Calculated properties

According to HSE06, cubic YbPt (Pm-3m) has a mean atomic volume of 21 A^3/atom. In experiments on YbPt (Pnma), the volume is 20.63 Å³/atom (diffraction).

At the PET-OMAD-S (machine-learned potential) level, triclinic Nb₃VAu₂ (P-1) shows a transverse sound velocity vt of the polycrystalline aggregate of 1.926 km s⁻¹ and a Debye temperature ΘD from the average sound velocity of 254.4 K.